Task: estimate the DFT-PBE result for orthorhombic Hf2ZrTiO8 [Cmm2].
Answer: hole effective mass mh* harmonically averaged over directions 2.149 m₀

Task: estimate the MACE-MPA-0 (machine-learned potential) result for orthorhombic TaNbP2 [Imm2].
Answer: formation enthalpy -0.93 eV/atom

Measurements on Ag0.5Au0.5 (alloy, Fm-3m) find a formation enthalpy of -0.95 kcal/mol (solid solution).
Task: estimate the WC result for hexagonal AuAg [P-6m2].
Answer: formation enthalpy -0.03 eV/atom

Task: estimate the MACE-MPA-0 (machine-learned potential) result for monoclinic CoPtGe2 [P2_1] (remark: doubtful: it relaxed to a cell whose proportions differ from the given one's by over 8%).
Answer: B0 99 GPa

Task: estimate the DFT-PBEsol result for corundum-type indium oxide (+1.5% uniaxial strain parallel to [11-20]).
Answer: strain energy per atom 1.578 meV per atom and uniaxial stress (+ tensile, − compressive) 2.787 GPa

Task: estimate the DFT-PBEsol result for hexagonal BaAlSi [P-6m2].
Answer: lowest zone-center optical phonon frequency (negative if imaginary) 116.9 1/cm

Measurements on unstrained BaTiO3 (P4mm) find a volume of 12.86 Å³/atom (diffraction).
Task: estimate the rigid-ion Morse (force field) result for tetragonal barium titanate (-3% uniaxial strain parallel to [001]) (remark: doubtful).
Answer: volume 12.7 Å³ per atom

Task: estimate the DFT (LDA) result for hexagonal Ca5As3H [P6_3/mcm] (remark: doubtful: the gap is so narrow that the bands may be inverted).
Answer: hole effective mass mh* harmonically averaged over directions 0.163 m₀